DFT-PBEsol predicts that a (010)-oriented surface of Al6Cu2RuW (space group Amm2, #38) (6.4 Å slab) has a work function of 4.58 eV.
DFT-HSE06 gives a (11-20)-oriented surface of SSe3TeZn5 (space group R3m, #160) (4.0 Å slab) an ionization energy of 6.40 eV.
PBEsol+D3 predicts that a (010)-oriented surface of silicon carbide (SiC) (space group Amm2, #38) (15.7 Å slab) has a computed band gap of 0.00 eV. Measurements on bulk SiC (6H, P63mc) find a band gap of 3.03 eV (300 K).
HSE12 gives a (11-20)-oriented surface of CuLaS2 (space group P3m1, #156) (12.1 Å slab) a computed band gap of 2.81 eV.
DFT-r2SCAN gives the neutral O vacancy (VO) (4-fold site) in O4WY (space group Cmmm, #65) (supercell size: 24 atoms) a mean outward shift of the defect site's first shell of neighbours of -0.207 Å and a largest shift of a host atom of 0.566 Å.
DFT-r2SCAN gives Co4Ga8Y (space group I4/mmm, #139) a lattice constant a of 8.415 Å and a lattice constant c of 5.130 Å.
DFT-r2SCAN gives a (001)-oriented surface of LiN2U (space group I41/amd, #141) (16.5 Å slab) an ionization energy of 2.05 eV.
DFT-r2SCAN predicts that Sb at the Sn position (SbSn) (site 2 of 3) in Pb3SSe5Sn3 (space group P3m1, #156) (1 of 12 replaced) has a lattice constant a of 4.312 Å, a lattice constant c of 21.03 Å, a mean distance from the doped site to its 6 nearest neighbours of 2.909 Å and a change in volume per atom of 0.213 %.
SOGGA predicts that a (110)-oriented surface of nickel diselenide (NiSe2) (space group I41/amd, #141) (9.7 Å slab) has a work function of 4.82 eV.
GW (G₀W₀@r2SCAN) predicts that the neutral O vacancy (VO) (4-fold site) in Ca2O4Pt (space group Cmmm, #65) (supercell size: 28 atoms) has a computed gap between filled and empty levels of 2.129 eV.
vdW-DF-cx gives a (100)-oriented surface of BCCoLa (space group P4/nmm, #129) (9.3 Å slab) (remark: doubtful: it includes the strain energy of another functional's geometry) a surface energy of 1.87 J/m2.
DFT-PBEsol gives the (11-20) surface of Zr2Se (space group P63/mmc) (6.9 Å film) a computed band gap of 0.00 eV.
r2SCAN+D3(BJ) predicts that a 2D form of Br3Pd (space group C2/m, #12) (3 ML) (remark: doubtful: the cells may differ in a second way, such as a distortion that only some of them made, so their differences needn't come from the stated change) has a density of states within about 0.2 eV of the Fermi level of 0.761 states/eV per atom.
mBEEF gives Ba3Y4O9 (space group R3) a computed band gap of 4.26 eV. When it is measured, the band gap is 5.59 eV (powder, diffuse reflectance).
DFT (LDA) gives Ga at the Zn position (GaZn) (next to 6 Ag and 2 Au) in Ag5AuZn6 (space group Cmmm, #65) (1 of 18 replaced) a density of states within about 0.4 eV of the Fermi level of 0.236 states/eV per atom.
DFT-HSE06 predicts that Cs3SbTe3 (space group R3m, #160) has a hole mass (harmonic mean over directions) of 1.220 m_e.
DFT-r2SCAN gives Te substituting for Co in delafossite PdCoO2 (space group R-3m) (1 in 7) a density of states within about 0.4 eV of the Fermi level of 0.403 states/eV per atom.
r2SCAN+D3(BJ) predicts that a sheet of CdCl2 (space group R-3m) (5 layers) has a mean electron effective mass of 0.38 m_e.
vdW-DF2 predicts that In at the Pb position (InPb) (next to 3 S and 3 Se) in Pb5S2Se2Te (space group Cm, #8) (1 of 15 replaced) (remark: doubtful: it includes the strain energy of another functional's geometry) has a substitution energy of 0.91 eV.
MACE-MPA-0 (machine-learned potential) gives the neutral In vacancy (VIn) in HfInMnS3 (space group Cmcm, #63) (pure-element reservoirs, 36-atom supercell) (remark: not the ground state) a formation energy of -0.02 eV.
DFT-HSE06 gives the neutral Si vacancy (VSi) in Al3FeSi2Zr3 (space group P31m, #157) (supercell size: 27 atoms) a density of states within about 0.4 eV of the Fermi level of 0.400 states/eV per atom.
DFT-HSE06 predicts that Y substituting for Hf (3-fold site) in Hf4BiAsP2 (space group P-6m2) (1 in 16) has a density of states within about 0.4 eV of the Fermi level of 0.261 states/eV per atom.
DFT-HSE06 predicts that Li2SnS3 (space group Cmc21) has a computed band gap of 3.33 eV. In experiments on Li2SnS3 (monoclinic, C2/c), the band gap is 2.38 eV.
CHGNet 0.3.0 (machine-learned potential) predicts that ErRu2Si2 (space group I4/mmm) has a volume of 16.5 Å³/atom. Measurements on ErRu2Si2 (I4/mmm) find a volume of 15.91 Å³/atom (diffraction).